First-principles data

At the DFT (r2SCAN) level, Ti3Au (Cmcm) shows a volume of 16.8 Å³/atom. When Ti3Au (Pm-3m) is measured, the volume is 17.83 Å³/atom (diffraction). At the hybrid DFT (HSE06) level, BiSbV<sub>2</sub>O<sub>8</sub> (P2) shows a formation energy of -1.95 eV/atom. According to DFT (LDA), InAl<sub>3</sub>AsSb<sub>3</sub> (Pm) has a volume of 28.1 Å³/atom. At the vdW-DF2 level, GeSi<sub>4</sub>C<sub>4</sub>Sn (I-4) (+1.5% uniaxial strain along [001]) shows an energy relative to the unstrained cell of 2.073 meV/atom and a uniaxial stress, positive in tension of 3.231 GPa. According to DFT (PBEsol), HfZr<sub>3</sub>Mo<sub>6</sub>Cr<sub>2</sub> (R3m) has a bulk modulus of 202 GPa. According to MACE-MPA-0 (machine-learned potential), AuCuGa<sub>2</sub>O<sub>4</sub> (P-6m2) has a volume of 12.1 Å³/atom. According to DFT (r2SCAN), AuAgIn<sub>3</sub>Sn (Pmm2) has a lowest optical phonon at the zone centre (negative if imaginary) of 48.23 cm⁻¹. At the DFT (r2SCAN) level, In<sub>2</sub>Ga<sub>3</sub>P<sub>4</sub>Sb (R3m) (+1.6% biaxial strain in the (0001) plane) shows an energy relative to the unstrained cell of 5.672 meV/atom and a mean in-plane stress, positive in tension of 2.292 GPa. At the hybrid DFT (HSE06) level, HfZrAg (I4mm) shows a density of states within about 0.2 eV of the Fermi level of 0.344 states/eV per atom and a mean Fermi velocity of 5.268 10⁵ m/s. According to DFT (PBEsol), Ca2Bi3 (Immm) has a density of 7.497 g/cm³, a mean distance to the nearest neighbour of 3.250 Å, a lattice constant a of 4.362 Å, a lattice constant b of 7.969 Å, a lattice constant c of 9.012 Å and a mean distance from the Ca site to its 8 nearest neighbours of 3.376 Å. At the DFT (r2SCAN) level, WAu<sub>6</sub>Sn (P4/mmm) shows a density of 17.11 g/cm³, a mean distance to the nearest neighbour of 2.857 Å, a lattice constant a of 4.374 Å, a lattice constant c of 7.530 Å and a mean distance from the Au site to its 12 nearest neighbours of 2.955 Å. According to DFT (LDA), Cd<sub>2</sub>HgO<sub>3</sub> (R-3m) has a density of states within about 0.2 eV of the Fermi level of 0.153 states/eV per atom. According to PET-OMat-S (machine-learned potential), Ag<sub>2</sub>In<sub>2</sub>Se<sub>3</sub>S (Pm) (-1% uniaxial strain along [010]) has an energy relative to the unstrained cell of 0.322 meV/atom and a uniaxial stress, positive in tension of -0.368 GPa. According to DFT (PBEsol), molybdenum diarsenide (C2/m) (+0.8% biaxial strain in the (001) plane) has a volume of 16.7 Å³/atom. Experiment gives unstrained MoAs2 (C2) a volume of 16.77 Å³/atom (diffraction). According to DFT (r2SCAN), Na<sub>2</sub>CuSnCl<sub>6</sub> (R3) has a density of states within about 0.2 eV of the Fermi level of 0.203 states/eV per atom. According to PET-OMAD-S (machine-learned potential), TaMoPd<sub>2</sub> (Cmmm) has a volume of 15.2 Å³/atom.